Computed values

GAM gives Al₆C₃N₂ [R-3m] (under uniaxial strain of +0.5% in the [1-100] direction) a cell volume per atom of 11 Å³ per atom. In experiments on unstrained Al6C3N2 (R-3m), the volume is 11.08 Å³/atom (diffraction). HSE06 predicts that FeSbTe [P21/c] (+2.25% uniaxial strain along [100]) has a cell volume per atom of 20 Å³ per atom. LDA gives Ga2AlSb2P [Imm2] a cell volume per atom of 25 Å³ per atom. PET-MAD-S 1.6 (machine-learned potential) predicts that HfAuCu₄ [F-43m] has a cell volume per atom of 14 Å³ per atom. r²SCAN gives Ba2Ag4CuGe3 [P-4m2] a cell volume per atom of 23 Å³ per atom. HSE06 predicts that TaNi2Al5 [I4/mmm] (at 6 GPa) has a cell volume per atom of 13 Å³ per atom. SevenNet-0 (machine-learned potential) gives HfMoO₅ [Amm2] (external pressure of 2 GPa) a cell volume per atom of 14 Å³ per atom. optPBE-vdW gives ordered PbS₀.₂₅Te₀.₇₅ [P4/mmm] a cell volume per atom of 34 Å³ per atom.